Simulation summary

* SrCaBi4O8 (space group Cm, no. 8): rev-vdW-DF2 formation energy -1.88 eV per atom
* TiWMn (space group I4mm, no. 107), (110)-plane biaxial strain: -1%: mBEEF (remark: doubtful: the reference from which the result counts may be unsound) energy relative to the unstrained cell 6.187 meV/atom, mean in-plane stress, positive in tension -2.217 GPa
* Pt3Ag (space group Pmm2, no. 25): HISS volume 15.6 Å³ per atom [observed: Pt3Ag (Pm-3m): volume 14.83 Å³/atom (diffraction)]
* rhombohedral S (space group R-3, no. 148), (0001)-plane biaxial strain: +0.75%: DFT (LDA) calculated band gap 1.66 eV [observed: unstrained S (Fddd): band gap 2.5 eV]
* Ni3Ag (space group Pmm2, no. 25): HISS (remark: doubtful: the cell isn't fully relaxed) volume 14.0 Å³ per atom
* Fe5Co6In (space group Immm), -0.8% biaxial strain in the (001) plane: MACE-MPA-0 (machine-learned potential) energy relative to the unstrained cell 1.913 meV/atom, mean in-plane stress, positive in tension -3.190 GPa
* Nb2Fe3Pt3 (space group Pmmm, no. 47): MGGAC density of states within about 0.2 eV of the Fermi level 0.527 states/eV per atom, spin polarisation near the Fermi level -53.04 %, largest spin moment on one atom 2.825 μB
* Pb4SnSTe4 (space group I4/mmm, no. 139), -0.8% [001] uniaxial strain: DFT-HSE06 volume 32.5 Å³ per atom
* wurtzite BeTe (space group P63mc): DFT-r2SCAN volume 22.7 Å³ per atom
* Ba2TaO4 (space group I4/mmm, no. 139), +1.6% [001] uniaxial strain: DFT-r2SCAN lattice constant a 4.082 Å, lattice constant c 13.59 Å, density 7.619 g/cm³, mean distance to the nearest neighbour 2.239 Å, shortest distance from Ta to its first shell of neighbours 2.033 Å, longest distance from Ta to its first shell of neighbours 2.041 Å
* NpNi2Si2 (space group I4/mmm, no. 139), (110)-plane biaxial strain: +1.5%: PBEsol+SOC (remark: doubtful: the average over energy may be far from the value at the Fermi level itself, and can even change the other way) density of states within about 0.4 eV of the Fermi level 1.492 states/eV per atom
* MgPbSSe (space group R3m), +2.4% uniaxial strain along [0001], other dimensions held: DFT-PBEsol (remark: doubtful) mean electronic relative permittivity 10.04, long-wavelength refractive index (mean over directions) 3.169